Calculated properties

1. Bi4Sb2Se6Te3, 2D sheet: DFT (PBEsol) conduction band minimum below the vacuum level 4.92 eV
2. CaHF [F-43m], (110) surface, 11.6 Å film: HSE06@PBE conduction band minimum below the vacuum level 0.78 eV
3. ordered In0.5Ga0.5Se [P6_3mc], 2D sheet, 2 layers: r2SCAN+D3(BJ) (remark: doubtful) conduction band minimum below the vacuum level 4.64 eV
4. ZnSiN2 [P3m1], (11-20) slab, 9.2 Å film: PBE0@PBE conduction band minimum below the vacuum level 3.37 eV
5. TeS3 [Im-3m], (111) slab, 4.8 Å film: DFT (PBEsol) conduction band minimum below the vacuum level 5.86 eV
6. Li4AlTaO6 [Amm2], (010) surface, 10.3 Å film: DFT (PBEsol) conduction band minimum below the vacuum level 1.89 eV
7. Au2S3 [Fdd2], (010) slab, 10.6 Å film: hybrid DFT (HSE06) (remark: doubtful: the step to a band edge, which was taken from another method's bands, may not hold here) conduction band minimum below the vacuum level 4.76 eV
8. β-Ga2O3 [C2/m], (100) slab, 6.0 Å film: DFT (PBE) conduction band minimum below the vacuum level 4.76 eV; vs experimental value: electron affinity = 4 eV (single crystal, (100) face, photoemission spectroscopy)
9. ordered In0.5Ga0.5S [Pmn2_1], (100) slab, 7.5 Å film: HSE06@PBE conduction band minimum below the vacuum level 4.27 eV
10. ordered Ge0.8Si0.2 [C2/m], (100) slab, 17.4 Å film, hydrogen-capped: WC conduction band minimum below the vacuum level 3.78 eV
11. GaScS3 [P3m1], 2D sheet, 1 layer: hybrid DFT (HSE06) (remark: doubtful) conduction band minimum below the vacuum level 3.50 eV
12. rock-salt CdO, (001) slab, 14.1 Å film: r2SCAN+D3(BJ) conduction band minimum below the vacuum level 4.82 eV
13. MgZnO2 [R-3m], (11-20) surface, 6.1 Å film: DFT (PBE) conduction band minimum below the vacuum level 3.86 eV
14. Ge [I4/mmm], (110) slab, 12.2 Å film, hydrogen-capped: DFT (PBE) conduction band minimum below the vacuum level 3.81 eV
15. Y2Bi2Se3Te3 [Cm], sheet, 2 layers: PBE0@PBE (remark: doubtful) conduction band minimum below the vacuum level 3.27 eV
16. GeBiSbTe4 [Cm], 2D sheet, 1 layer: DFT (r2SCAN) (remark: doubtful) conduction band minimum below the vacuum level 4.75 eV
17. tetragonal scheelite VBiO4 [I4_1/a], (001) slab, 11.6 Å film: DFT (PBEsol) conduction band minimum below the vacuum level 5.12 eV
18. alpha-PbO2-type SnO2 [Pbcn], (001) surface, 10.5 Å film: DFT (PBEsol) conduction band minimum below the vacuum level 6.68 eV; vs experimental value: SnO2 (P42/mnm): electron affinity = 4.8 eV
19. gamma-GaSe [R3m], 2D sheet, 1 layer: HSE06@PBE conduction band minimum below the vacuum level 3.45 eV; vs experimental value: GaSe (phase not stated): electron affinity = 3.35 eV
20. CuSrBaO3 [Imm2], (010) slab, 8.1 Å film: DFT (PBEsol) conduction band minimum below the vacuum level 2.74 eV
21. BiSbTe3, 2D sheet: HSE06@PBE conduction band minimum below the vacuum level 4.22 eV
22. ε-InSe [P-6m2], sheet, 3 layers: optB88-vdW conduction band minimum below the vacuum level 5.18 eV; vs experimental value: InSe (layered, R3m): electron affinity = 4.45 eV (few layers)
23. Ga2PbGeTe2 [C2/m], 2D sheet, 2 layers: r2SCAN+D3(BJ) conduction band minimum below the vacuum level 4.45 eV
24. antifluorite Li2O, (111) slab, 13.4 Å film: vdW-DF-cx conduction band minimum below the vacuum level 0.43 eV